Lu2Si3O9 in P6_3/mcm by MACE-MPA-0 (machine-learned potential) => formation energy from the elements -3.27 eV per atom
LaNbO4 (lanthanum niobium oxide) in P-4m2 by DFT-PBE (remark: doubtful) => average electron effective mass 0.68 mₑ
Y2Ga2AlN5 in R-3m by DFT-PBEsol => atomic volume 11.1 Å3/atom
SnGe (tin germanide) in R-3m by MACE-MPA-0 (machine-learned potential) => Hill shear modulus 15.74 GPa, Hill Young's modulus EH 42.60 GPa, elastic constant C11 63.67 GPa, elastic constant C12 33.78 GPa, elastic constant C13 38.17 GPa, elastic constant C33 97.08 GPa
H3TeCCl3 in P2_1/c, [010] axis strained uniaxially by -1% by PET-MAD-S 1.6+D3(BJ) (machine-learned potential) => strain energy per atom 0.022 meV/atom, axial stress under uniaxial loading (tensile positive) -0.071 GPa
intermetallic MnFe2Ni3 in C2/m, (100) in-plane biaxial strain of -1.5% by MEAM (force field) => strain energy per atom 4.113 meV/atom, half-trace of the in-plane stress tensor (compression negative) -3.814 GPa
ZrNbCN in P4/mmm, -1.5% uniaxial strain along [001], other dimensions held by CHGNet 0.3.0 (machine-learned potential) => wavenumber of the lowest-lying optical phonon at the Brillouin zone centre (negative if imaginary) 116.0 1/cm
intermetallic ScVZn2 in P4/mmm by DFT-PBEsol => formation energy from the elements -0.07 eV per atom
Ti2NaCAs in P4mm, constrained to the NaTi2CP lattice by WC => calculated band-gap energy 0.00 eV
intermetallic LiIn3 in Pm-3m, constrained to the YIn3 lattice by PW91 (remark: doubtful) => DOS near EF (about ±0.2 eV) 0.491 states/eV per atom, Fermi velocity averaged over the Fermi surface 10.27 10⁵ m/s
SnGe5Se6 in Pm, (001) in-plane biaxial strain of +0.5% by DFT-PBEsol => calculated minimum direct band gap 0.167 eV
ZnAu2SiS4 in I-42m, under 4 GPa by PBE0@PBE => calculated minimum direct band gap 2.140 eV
LiMgCl2 (lithium magnesium chloride) in P4/mmm, under 10 GPa by PET-OMAD-S (machine-learned potential) => atomic volume 17.3 Å3/atom
BiInCr2O6 in R3 by DFT-r2SCAN => maximum site-projected spin moment 2.890 Bohr magnetons
Ge4SSeTe2 in Pmm2 by DFT-HSE06 => calculated minimum direct band gap 0.523 eV
AlB2-type NbB2 in P6/mmm, +1.5% uniaxial strain along [1-100], other dimensions held by WC => calculated band-gap energy 0.00 eV [measured: unstrained NbB2 (P6/mmm): band gap = 0 eV (a metal, no gap)]